According to r2SCAN, Ni2AgCuIn2 [P3m1] has a lowest zone-center optical phonon frequency (negative if imaginary) of 79.00 cm⁻¹.

At the r2SCAN level, Ca2AlF8 [C2/m] shows a lowest zone-center optical phonon frequency (negative if imaginary) of 100.8 cm⁻¹.

According to HSE03, C54 TiGe2 [Fddd] (+1% biaxial strain in the (001) plane, other dimensions held) has a lowest zone-center optical phonon frequency (negative if imaginary) of 89.22 cm⁻¹.

At the PBEsol level, HgAlSI [P3m1] (remark: doubtful: it relaxed to a cell whose proportions differ from the given one's by over 8%) shows a lowest zone-center optical phonon frequency (negative if imaginary) of 18.19 cm⁻¹, an orientationally averaged electronic relative permittivity εr,∞ of 6.051 and a n_avg (long-wavelength limit, mean over directions) of 2.460.

At the MACE-MPA-0 (machine-learned potential) level, Zr3ScAg4 [I4mm] shows a lowest zone-center optical phonon frequency (negative if imaginary) of 59.71 cm⁻¹.

According to PBEsol, Sc2AgIn [P4/mmm] (at 1 GPa) has a lowest zone-center optical phonon frequency (negative if imaginary) of 95.75 cm⁻¹.

According to PBEsol, ZnHfO3 [R3c] has a lowest zone-center optical phonon frequency (negative if imaginary) of 78.71 cm⁻¹, an orientationally averaged electronic relative permittivity εr,∞ of 4.831, a n_avg (long-wavelength limit, mean over directions) of 2.198 and an optical anisotropy Δn (ne − no) of -0.032.

Measurements on unstrained SnSe2 (P-3m1) find a thermal conductivity of 0.9 W/(m K) (single crystal, along c, 300 K, laser flash) and a thermal conductivity of 6.9 W/(m K) (single crystal, in the basal plane, 300 K, laser flash). According to r²SCAN+D3(BJ), 1T-SnSe2 [P-3m1] (+1.5% uniaxial strain along [1-100]) has a lowest zone-center optical phonon frequency (negative if imaginary) of 122.1 cm⁻¹, an isotropic average of the lattice thermal conductivity tensor at room temperature of 6.553 W/(m K), an in-plane (⊥ c) lattice thermal conductivity at room temperature of 9.008 W/(m K) and an average κL at room temperature (isotopically pure) of 6.668 W/(m K).

According to vdW-DF-cx, NbNi2 [Immm] ((001) biaxial strain, ε = +3.6%) (remark: doubtful: the differences between the cells may be largely numerical noise or rounding) has a lowest zone-center optical phonon frequency (negative if imaginary) of 145.8 cm⁻¹.

At the r2SCAN level, AuBiS2 [R-3m] shows a lowest zone-center optical phonon frequency (negative if imaginary) of 39.93 cm⁻¹, an orientationally averaged electronic relative permittivity εr,∞ of 8.714 and a n_avg (long-wavelength limit, mean over directions) of 2.952.

Measurements on unstrained Sr2TiO4 (I4/mmm) find an electronic permittivity of 4.5 (powder, infrared reflectivity fit). According to r²SCAN+D3(BJ)-ATM, K2NiF4-type Sr2TiO4 (+2.4% shear, axes [110] and [001]) has a lowest zone-center optical phonon frequency (negative if imaginary) of 119.7 cm⁻¹, an orientationally averaged electronic relative permittivity εr,∞ of 4.556 and a n_avg (long-wavelength limit, mean over directions) of 2.135.

In experiments on BaO2 (I4/mmm), the refractive index is 1.775 (at 589 nm, middle principal value). According to LDA, BaO2 [Immm] has a lowest zone-center optical phonon frequency (negative if imaginary) of -35.17 cm⁻¹, an orientationally averaged electronic relative permittivity εr,∞ of 3.602 and a n_avg (long-wavelength limit, mean over directions) of 1.898.

According to PBEsol, Ta2NbRu6Pt3 [C2/m] (8 GPa) has a lowest zone-center optical phonon frequency (negative if imaginary) of 101.7 cm⁻¹.

At the MACE-MPA-0 (machine-learned potential) level, W2Al [I4/mmm] (at the lattice parameters of V2Al) shows a lowest zone-center optical phonon frequency (negative if imaginary) of 160.6 cm⁻¹.

At the PBEsol level, MnP-type PtGe [Pnma] shows a lowest zone-center optical phonon frequency (negative if imaginary) of 48.27 cm⁻¹.

According to PET-OMat-S (machine-learned potential), Ge3Si11 [R3m] (+1.6% uniaxial strain parallel to [1-100]) has a lowest zone-center optical phonon frequency (negative if imaginary) of 53.15 cm⁻¹.